Computed values

Q: What does MVS give for ScPdP (No. 62)?
A: The calculated bandgap is 0.00 eV.

Q: What does TM give for the Sr8Ag(100) surface (No. 139) (6.8 Å film)?
A: The calculated bandgap is 0.00 eV.

Task: estimate the DFT-PBEsol result for the (100) surface of MoIr2 (Pnma) (4.8 Å film).
Answer: calculated bandgap 0.00 eV

Task: estimate the DFT-HSE06 result for the (11-20) surface of InBP2 (P3m1) (3.6 Å film).
Answer: calculated bandgap 1.58 eV

Task: estimate the DFT-PBEsol result for KAgF5 (No. 12).
Answer: calculated bandgap 0.00 eV

Task: estimate the HISS result for Y2Ni2Se (No. 166).
Answer: calculated bandgap 0.00 eV

Q: What does DFT-HSE06 give for the (100) surface of TiWSi (Pnma) (10.0 Å film)?
A: The calculated bandgap is 0.00 eV.

Task: estimate the TASK result for the Ba6Sr8Ca(0001) surface (No. 148) (8.5 Å film).
Answer: calculated bandgap 0.00 eV

Task: estimate the HISS+SOC result for the Ba2Cu2Cd2S5(100) surface (No. 12) (19.9 Å film).
Answer: calculated bandgap 2.66 eV
Measurements on bulk Ba2Cu2Cd2S5 (C2/m) find a band gap of 2.21 eV (UV-vis diffuse reflectance).

Task: estimate the BLYP+U result for GdPd2Si2 (No. 69).
Answer: calculated bandgap 0.00 eV

Task: estimate the DFT-HSE06 result for the (100) surface of LiBaGaP2 (C2/m) (16.2 Å film).
Answer: calculated bandgap 1.14 eV

Q: What does DFT-r2SCAN give for LaRhAl2 (Cmcm)?
A: The calculated bandgap is 0.00 eV.

Task: estimate the DFT-HSE06 result for the TaNb2C2(11-20) surface (No. 166) (4.7 Å film).
Answer: calculated bandgap 0.00 eV

Q: What does vdW-DF2 give for SrRuZnP (No. 129)?
A: The calculated bandgap is 0.00 eV.

Task: estimate the DFT-HSE06 result for the Ba2GeO4(001) surface (No. 139) (6.5 Å film).
Answer: calculated bandgap 3.06 eV

Q: What does HISS give for Rb2YScS4 (No. 164)?
A: The calculated bandgap is 3.55 eV.

Task: estimate the HISS result for a (100)-cut slab of SrMg2Ir2 (about 11 Å thick (on the ordered crystal's own axes), with Ru for the outermost Ir).
Answer: calculated bandgap 0.00 eV

Task: estimate the HSE06+D3 result for a two-dimensional crystal of ordered MoSe0.5S1.5 (No. 6) (2 layers).
Answer: calculated bandgap 1.71 eV
Experimentally, MoSe0.5S1.5 (alloy, P63/mmc) has an optical gap of 1.79 eV (1 layer, photoluminescence).

Task: estimate the DFT (LDA) result for the MgNi6Ge6(10-11) surface (No. 191) (7.6 Å film).
Answer: calculated bandgap 0.00 eV

Task: estimate the DFT (LDA) result for the PtCu2Al(010) surface (No. 12) (8.3 Å film).
Answer: calculated bandgap 0.00 eV

Task: estimate the DFT-r2SCAN result for ordered Hf0.75Ti0.25Mo2 (No. 115).
Answer: calculated bandgap 0.00 eV

Task: estimate the DFT (LDA) result for a (010)-cut slab of FeCoSi (about 7 Å thick, with Hf for the outermost Co).
Answer: calculated bandgap 0.00 eV

Q: What does DFT-PBEsol give for the RuPt(110) surface (No. 123) (5.7 Å film)?
A: The calculated bandgap is 0.00 eV.

Task: estimate the GW (G₀W₀@r2SCAN) result for NaCu3ZrTeSeS2 (No. 8).
Answer: calculated bandgap 2.10 eV

Task: estimate the DFT-PBEsol result for BaAuNiF6 (No. 5).
Answer: calculated bandgap 0.26 eV

Q: What does DFT-HSE06 give for Sc6ZnBi2 (No. 189)?
A: The calculated bandgap is 0.00 eV.

Q: What does DFT-HSE06 give for the Sc6ReO12(10-11) surface (No. 148) (11.7 Å film)?
A: The calculated bandgap is 1.82 eV.

Task: estimate the HSEsol result for a (110)-cut slab of ThAu2In (about 12 Å thick, with Hg for the outermost Au).
Answer: calculated bandgap 0.00 eV

Task: estimate the DFT (LDA) result for In2AlAs2Sb (No. 8).
Answer: calculated bandgap 0.00 eV

Q: What does DFT (LDA) give for the (100) surface of Ni3Sb (I4/mmm) (3.7 Å film)?
A: The calculated bandgap is 0.00 eV.

Q: What does DFT-HSE06 give for a sheet of V2CdCl6 (C2/m) (1 layer) (remark: not the ground state)?
A: The calculated bandgap is 3.60 eV.

Q: What does DFT-HSE06 give for Au8Zn2Sn (No. 12)?
A: The calculated bandgap is 0.00 eV.